Simulation summary

BiOCl monolayer on a Ni (111) electrode was studied in r²SCAN+rVV10 with HSE06 band edges (remark: this method failed a lab check: a barrier's change between two contacts, against spectra), where its Schottky barrier to the conduction band equals -0.435 eV. ordered CdSiAs$_{0.5}$P$_{1.5}$ (C2, #5) was studied in r²SCAN, where its m* (hole polaron) equals 0.34 m₀. PuCsF$_3$ (C2/m, #12) was studied in r²SCAN shifted to the HSE06 gap, where its threshold energy for direct absorption of 10 per micrometer equals 1.25 eV. Be$_2$MgS$_3$ (Cc, #9) was studied in r²SCAN, where its refractive index for light polarized at θ = 47° from z and φ = 180° from x equals 2.132, its refractive index for light polarized along the b axis equals 2.133 and its refractive index for light polarized at θ = 43° from z and φ = 0° from x equals 2.139. Within r²SCAN, Pt$_5$HfSi (P4/mmm, #123) is found to have a principal EFG component V$_{zz}$ at the Hf site of -1.07 ×10²¹ V/m², a Hf quadrupolar coupling constant C$_Q$ (absolute value) of 87.1 MHz and a highest zero-field quadrupole resonance frequency of the Hf nuclei of 18.7 MHz. Within r²SCAN, Y$_3$GeS$_6$ (Cmc2$_1$, #36) is found to have a theoretical minimum direct band gap of 0.45 eV. SrTiN2 (P4/nmm) was studied in GW (G0W0 from r²SCAN), where its theoretical minimum direct band gap equals 1.91 eV, its theoretical electronic band gap E$_g$ with SOC included equals 1.90 eV and its theoretical lowest direct bandgap including spin-orbit interaction equals 1.90 eV. In experiments on it, the band gap is 1.63 eV (polycrystal, optical absorption edge). La$_2$YCBi (P4/mmm, #123) was studied in r²SCAN+rVV10, where its lowest plasmon energy equals 7.72 eV. Pu$_3$HgK$_2$O$_{12}$ (P$\bar{1}$, #2) was studied in r²SCAN, where its distance between the nearest plutonium and oxygen atoms equals 1.77 Å, its distance between the nearest mercury and oxygen atoms equals 2.01 Å and its distance between the nearest potassium and oxygen atoms equals 2.68 Å. Within DD-RSH-CAM, a Ti$_\text{In}$ center in GaInZnO$_4$ (R3m, #160) (remark: further charges may be stable) is found to have a zero-phonon line for hole capture in charge state 0 of 3.84 eV and a luminescence peak if a centre of charge 0 captures a hole radiatively of 2.69 eV. Within r²SCAN+SOC, CrSe$_2$ (P6$_3$/mmc, #194) is found to have an anisotropy constant K of -1.51 MJ/m³ and a magnetic anisotropy energy (MAE) of -0.57 meV per magnetic atom. Sn$_3$AuBa$_2$ (Fmmm, #69) was studied in r²SCAN, where its principal EFG component V$_{zz}$ at the Au site equals 25.0 ×10²¹ V/m², its EFG asymmetry parameter η at the Au site equals 0.02, its Au quadrupolar coupling constant C$_Q$ (absolute value) equals 331 MHz and its highest zero-field quadrupole resonance frequency of the Au nuclei equals 166 MHz. Within r²SCAN+rVV10, Sr$_2$Ba$_3$As$_3$ (P6$_3$/mcm, #193) is found to have an electron effective mass m* of 0.41 m₀. Within r²SCAN+rVV10 and r²SCAN, In$_2$ZnSeS$_3$ (P1, #1) is found to have a m* (hole polaron) of 0.74 m₀. AuCs$_3$Te (P2$_1$/m, #11) was studied in r²SCAN+rVV10, where its principal EFG component V$_{zz}$ at the Au site equals -25.2 ×10²¹ V/m², its EFG asymmetry parameter η at the Au site equals 0.67, its Au quadrupolar coupling constant C$_Q$ (absolute value) equals 334 MHz and its highest zero-field quadrupole resonance frequency of the Au nuclei equals 179 MHz. Within r²SCAN+rVV10, the 193Ir Mössbauer parameters of IrRhLa$_4$Te$_2$ (P2/m, #10) is found to have a quadrupole splitting ΔE$_Q$ of Ir of -1.59 mm/s, a principal EFG component V$_{zz}$ at the Ir site of -10.2 ×10²¹ V/m² and an EFG asymmetry parameter η at the Ir site of 0.30. dhcp Pd (P6$_3$/mmc, #194) was studied in r²SCAN+SOC, where its anisotropy constant K equals -1.95 MJ/m³ and its magnetic anisotropy energy (MAE) equals -0.18 meV per magnetic atom. Mo$_2$InLiO$_8$ (C2/c, #15) was studied in r²SCAN, where its m* (hole polaron) equals 10 m₀. Within r²SCAN+SOC, Rh$_9$CrV$_2$ (P4/mmm, #123) is found to have a Cr orbital moment for magnetization along the c axis of 0.003 μ_B and a Cr orbital moment for magnetization along the a axis of -0.007 μ_B. Within r²SCAN with HSE06 band edges, a Ba$_\text{La}$ center in LaBa$_2$SbO$_6$ (R$\bar{3}$, #148) (at the chemical potential limit most favorable to the defect) is found to have a defect formation enthalpy with the Fermi energy at midgap of -0.72 eV. Within GW (G0W0 from r²SCAN), chalcopyrite AlCuTe$_2$ is found to have a theoretical minimum direct band gap of 2.46 eV, a theoretical electronic band gap E$_g$ with SOC included of 2.32 eV and a theoretical lowest direct bandgap including spin-orbit interaction of 2.32 eV. In experiments on it, the band gap is 2.06 eV (chalcopyrite, 300 K). Electron transport in GaInZn$_4$O$_7$ (P6$_3$/mmc, #194) was studied in r²SCAN+SOC, where its thermoelectric power (TEP) at 900 K with doping of 1e+20 per cubic centimetre equals -93 μV K⁻¹. an AlP$_{1-x}$Sb$_x$ (x = 0.4375)/GaAs heterostructure grown on GaAs(001) was studied in HSE06+SOC (remark: the electron barrier from the first layer into the second missed its lab check), where its conduction-band offset (second layer minus the first layer) equals 0.092 eV and its valence-band offset (first layer minus the second layer) equals -0.052 eV. Within r²SCAN, Zn$_3$Au$_2$Ni$_2$ (C2/m, #12) is found to have an Au quadrupolar coupling constant C$_Q$ (absolute value) of 115 MHz and a highest zero-field quadrupole resonance frequency of the Au nuclei of 57.6 MHz. Within r²SCAN+rVV10 with HSE06 band edges, tetragonal BaO$_2$ (001)/cubic ZnGa$_2$O$_4$ (100) (remark: this method missed its lab check) is found to have a valence-band offset (film minus the substrate) of 1.31 eV and a conduction-band offset (film minus the substrate) of 0.75 eV. Within r²SCAN+SOC, MnCuAl2 (P4/mmm) is found to have a Mn orbital moment for magnetization along the c axis of 0.018 μ_B and a Mn orbital moment for magnetization along the a axis of 0.014 μ_B. Within r²SCAN, ZnSeF (C2, #5) is found to have a root-mean-square displacement of zinc atoms along a at 298 K of 0.124 Å, an rms displacement of Zn along the b axis at 298 K of 0.138 Å, an rms vibrational amplitude of zinc in the c direction at 298 K of 0.137 Å, a root-mean-square displacement of selenium atoms along a at 298 K of 0.127 Å, an rms displacement of Se along the b axis at 298 K of 0.127 Å and an rms vibrational amplitude of selenium in the c direction at 298 K of 0.147 Å. Hg$_3$Po$_2$Br$_2$ (I2$_1$3, #199) was studied in r²SCAN+rVV10, where its principal EFG component V$_{zz}$ at the Hg site equals -46.2 ×10²¹ V/m², its EFG asymmetry parameter η at the Hg site equals 0.25, its Hg quadrupolar coupling constant C$_Q$ (absolute value) equals 433 MHz and its highest zero-field quadrupole resonance frequency of the Hg nuclei equals 219 MHz. Within r²SCAN with HSE06 band edges, a V$_\text{O}$ center in 1:2 ordered perovskite Nb$_2$MgBa$_3$O$_9$ (site multiplicity 6, Wyckoff letter i, coordinates 0.17, 0.83, 0.67) (remark: further charges may be stable) is found to have a charge-state transition level (2+/+) under the CBM of 0.65 eV. Within r²SCAN, Al$_2$Ir$_2$MnHf$_2$Mg (P$\bar{4}$m2, #115) is found to have an EFG asymmetry parameter η at the Hf site of 0.87. Pt$_2$Mn (I4$_1$/amd, #141) was studied in r²SCAN+SOC, where its Mn orbital moment for magnetization along the c axis equals 0.026 μ_B and its Mn orbital moment for magnetization along the a axis equals 0.029 μ_B. VAlO$_4$ (I$\bar{4}$, #82) was studied in r²SCAN, where its pressure coefficient of the band gap dE_g/dP equals 360 meV/GPa and its modulus of hydrostatic compression equals 5.8 GPa.